Computed values

In experiments on KO3Br (R3m), the formation enthalpy is -0.7466 eV/atom (298 K). SevenNet-0 (machine-learned potential) predicts that KO3Br [P21/m] has a formation energy from the elements of -0.71 eV atom⁻¹.
r²SCAN+D3(BJ) predicts that Ti3VC2P2 [P-3m1, No. 164] (uniaxial [0001] strain of +2.4%) has a calculated VBM–CBM gap of 0.00 eV.
In the lab, U (Cmcm) shows a bulk modulus of 105 GPa (polycrystal, 298 K, α-rolled at 600 C). MACE-MPA-0 (machine-learned potential) gives U [Cmcm] a bulk modulus K of 235 GPa.
DFT (r2SCAN) gives Ca2AuO2I [R-3m, No. 166] (under biaxial strain of +1.5% in the (10-10) plane, other dimensions fixed) an absorption edge at α = 10 μm⁻¹ of 3.570 eV, a reflectance R at λ = 589 nm of 14.54 %, a n at 589 nm of 2.232, an imaginary part of the refractive index at 589 nm of 0.000, a n at 193 nm of 2.219 and an imaginary part of the refractive index at 193 nm of 1.293.
In experiments on Cs2PuO2Cl4 (C2/m), a = 11.785, b = 7.693, c = 5.729 Å (single crystal, 100 K, single-crystal X-ray diffraction, on the paper's own axes). DFT (PBEsol) predicts that Cs2PuO2Cl4 [C2/m, No. 12] has a lattice constant a of 11.80 angstrom, a unit-cell parameter b of 7.536 angstrom, a unit-cell parameter c of 5.815 angstrom, a calculated density of 4.455 g cm⁻³, an average nearest-neighbor distance of 2.499 angstrom and an angle β between the conventional lattice vectors a and c of 99.71 deg.
DFT (PBEsol) predicts that LaTaN2O [P21/c, No. 14] (remark: doubtful) has a reciprocal of the direction-averaged inverse hole effective mass of 3.649 m0.
When LuBi (Fm-3m) is measured, a = 6.16 Å. DFT (PBEsol) predicts that NaCl-type LuBi has a calculated density of 11.06 g cm⁻³, an average nearest-neighbor distance of 3.066 angstrom, a lattice constant a of 6.132 angstrom and a ⟨d⟩ from the Lu site to its 6 NNs of 3.066 angstrom.
DFT (PBEsol) predicts that ordered SiAs0.5P0.5 [Amm2, No. 38] has a density of states within about 0.4 eV of the Fermi energy of 0.212 states/eV per atom.